DFT results

crystal, space group, case, theory, remark, result, observed
Sr3Al2Sn2 (100), "Immm, #71", film 4.5 angstroms in thickness, hybrid DFT (HSE06), -, calculated energy band gap 0.0 eV, -
TiOBr, Pmmn, "Se substituting for Br, 1 in 8", rVV10, -, energy of substitution 0.9 eV, -
K2LaReN4 (100), "I-4, #82", film 15.2 angstroms in thickness, hybrid DFT (HSE06), -, E_vac − E_VBM 4.0 eV, -
CaZnAsH, "R-3m, #166", -, DFT-PBEsol, -, incompressibility 59 GPa, -
ScAuAgGa (110), "F-43m, #216", film 9.2 angstroms in thickness, DFT (LDA), -, N(E) within ~0.2 eV of EF 0.541 states/eV per atom, -
La2PtAs2 (10-10), "P6_3/mmc, #194", film 11.3 angstroms in thickness, hybrid DFT (HSE06), doubtful: it includes the strain energy of another functional's geometry, surface energy per unit area 1.4 J/m^2, -
RhSi3As2, P1, "Ru substituting for Rh (site 1 of 2), 1 in 6", LDA+U, -, calculated widest DOS gap near the Fermi level EF 0.285 eV; calculated HOMO-LUMO gap 0.000 eV, -
K2MgC2O6, R-3m, -, DFT (r2SCAN), -, lattice constant a 5.153 Å; c 17.18 Å, "a = 5.155, c = 17.31 Å (298 K, synchrotron powder XRD)"
indium sulfide (In2S3), "Cm, #8", "2D sheet, 3-layer-thick film", r2SCAN+D3(BJ), doubtful, directionally averaged hole effective mass (harmonic mean) 2.744 mₑ, -
lanthanum cobalt manganite (La2CoMnO6), "P2_1/c, #14", "(010) facet, film 5.4 angstroms in thickness", DFT (r2SCAN), -, net spin moment 0.6 μB per atom, -
wurtzite magnesium telluride, -, "niobium incorporated on the magnesium sublattice, substitution level 1/24", WC, -, calculated widest DOS gap near the Fermi level EF 1.447 eV; calculated HOMO-LUMO gap 0.000 eV, "undoped MgTe (β, wurtzite, P63mc): band gap 3.49 eV (direct)"
Al2AsSb, Pmc21, "(010) surface, 7.2 Å film", DFT-PBEsol, -, E_vac − E_VBM 4.8 eV, -
FeCo2B, -, "(010)-cut slab, ≈10-Å-thick layer", DFT (r2SCAN), -, E_vac − EF 4.0 eV, -
Sc4ZrO, "P-1, #2", "neutral scandium vacancy (14-fold site), vs. pure elements, 36 atoms/cell", PET-OMat-S (machine-learned potential), -, E_form 2.0 eV, -
Zr8RhPd3, "P4/mmm, #123", "platinum incorporated on the palladium sublattice (site 2 of 2), substitution level 1/12", DFT-PBEsol, -, N(E) within ~0.4 eV of EF 0.750 states/eV per atom, -
Pd6InBi2, -, "(10-10)-cut slab, roughly 13 angstroms thick, using the ordered phase's crystallographic axes", DFT (r2SCAN), -, E_vac − EF 4.3 eV, -
VNiGe (010), "P2_1/m, #11", film 6.1 angstroms in thickness, DFT-PBEsol, -, surface energy per unit area 2.2 J/m^2, -
In3GaAl3As7, Imm2, "neutral Al vacancy (site 3 of 3), 28-atom cell, from the pure elements", hybrid DFT (HSE06), doubtful: it includes the strain energy of another functional's geometry, E_form 4.7 eV, -
CaO3, Aea2, -, hybrid DFT (HSE06), -, atomic volume 12 Å3/atom, -
Mo3S2SeTe3, "Cm, #8", "2D sheet, 2-layer-thick film", r2SCAN+rVV10, -, cleavage energy 0.4 J/m^2, -
1T-NbSe2, P-3m1, "Sr substituting for Nb, 1 in 9", r2SCAN+rVV10, -, lattice constant a 3.611 Å; c 6.202 Å; mean dopant-site bond length (CN = 6) 2.875 Å; volume change per atom 5.946 %, -
Al3PAs2, "Pm, #6", "tellurium incorporated on the phosphorus sublattice (site 1 of 2), substitution level 1/8", DFT-PBEsol, "doubtful: the k-mesh, or the interpolation on it, may be too coarse", energy of substitution 1.2 eV, -
AuCu2AlS4, "I-42m, #121", "neutral aluminum vacancy, calculated in a cell of 32 atoms", DFT (r2SCAN), -, N(E) within ~0.4 eV of EF 0.660 states/eV per atom, -
Ba2LuTaO6, Fm-3m, "Mo substituting for Ta, 1 in 4", hybrid DFT (HSE06), doubtful: it includes the strain energy of another functional's geometry, energy of substitution 4.2 eV, -
RhPdZnGa (110), "P4mm, #99", film 6.4 angstroms in thickness, DFT-PBEsol, -, N(E) within ~0.2 eV of EF 0.372 states/eV per atom, -
Cd2Hg3S2Te3, Cm, -, SG4, -, calculated energy band gap 0.0 eV, -
Cd3ZnTe4, "Pmc2_1, #26", "neutral tellurium vacancy (site 1 of 4), vs. pure elements, 32 atoms/cell", PET-OMAD-S (machine-learned potential), -, E_form 2.5 eV, -
ZrTiMn4 (10-10), "P-3m1, #164", film 4.1 angstroms in thickness, DFT (r2SCAN), doubtful, E_vac − EF 3.8 eV, -
Pt2Ag, P-3m1, "(11-20) surface, 12.4 Å film", optB88-vdW, -, calculated energy band gap 0.0 eV, -
strontium dithionate (SrS2O6), "R3, #146", "2D sheet, 3-layer-thick film", PBEsol+D3(BJ), -, electron affinity 2.3 eV, -
potassium trichloride (KCl3), "P-1, #2", "sulfur incorporated on the chlorine sublattice (4-fold site), substitution level 1/24", DFT (r2SCAN), -, lattice constant a 5.478 Å; cell length b 6.053 Å; c 7.900 Å; mean dopant-site bond length (CN = 2) 2.346 Å; volume change per atom 0.126 %, -
GdTlS2, "R-3m, #166", -, AM05+U+SOC, -, largest local magnetic moment (spin contribution) 6.841 μ_B; maximum absolute local orbital moment 0.008 μ_B, -